## BeLiH3 in No. 15
GGA-PBE results
atomic volume: 7.9 A^3/atom
observed: BeLiH3 (Pnma): volume 6.30 Å³/atom (diffraction)

## Os5Y2B2 in No. 166
GGA-PBE results
atomic volume: 15.1 A^3/atom

## Na2PdO3 in C2/m
r2SCAN meta-GGA results
atomic volume: 11.0 A^3/atom

## SrLiF3 in No. 167
HSE06 hybrid DFT results
atomic volume: 11.6 A^3/atom

## SbI3Br2Cl6 in P-1
r2SCAN+D4 results
atomic volume: 33.9 A^3/atom

## WO2Cl2 in No. 9
r2SCAN+rVV10 results
atomic volume: 20.6 A^3/atom

## ThBa2P2S in No. 164
r2SCAN+rVV10 results
atomic volume: 30.6 A^3/atom

## SnMgCu2S4 in No. 6, without spin polarization
r2SCAN meta-GGA results
atomic volume: 18.6 A^3/atom

## V3Ba2Na2F12 in No. 147
r2SCAN+U results
atomic volume: 14.7 A^3/atom

## Zr2TiNbAl2 in P-6m2
r2SCAN meta-GGA results
atomic volume: 18.6 A^3/atom

## Nb3ScB8 in No. 191
r2SCAN meta-GGA results
atomic volume: 9.4 A^3/atom

## CsCl-type CdLu in No. 221
r2SCAN meta-GGA results
atomic volume: 24.2 A^3/atom

## CrCuO2 in No. 166
r2SCAN+rVV10 results
atomic volume: 10.7 A^3/atom
observed: volume 10.91 Å³/atom (diffraction)

## Mn2Sr2O5 in No. 55
r2SCAN+U+rVV10 results
atomic volume: 12.4 A^3/atom
observed: volume 12.58 Å³/atom (diffraction)

## CuAgK2Cl6 in No. 14
r2SCAN+rVV10 results
atomic volume: 23.7 A^3/atom

## Ce2Si7 in No. 65
r2SCAN meta-GGA results
atomic volume: 17.3 A^3/atom

## Cr2KH5 in No. 44
r2SCAN meta-GGA results
atomic volume: 11.7 A^3/atom

## Pa2BaO6 in No. 139
r2SCAN meta-GGA results
atomic volume: 14.5 A^3/atom

## rhombohedral CsGeCl3 in R3m
r2SCAN+rVV10 results
atomic volume: 30.8 A^3/atom

## Cu2TiP2 in No. 164
r2SCAN meta-GGA results
atomic volume: 14.2 A^3/atom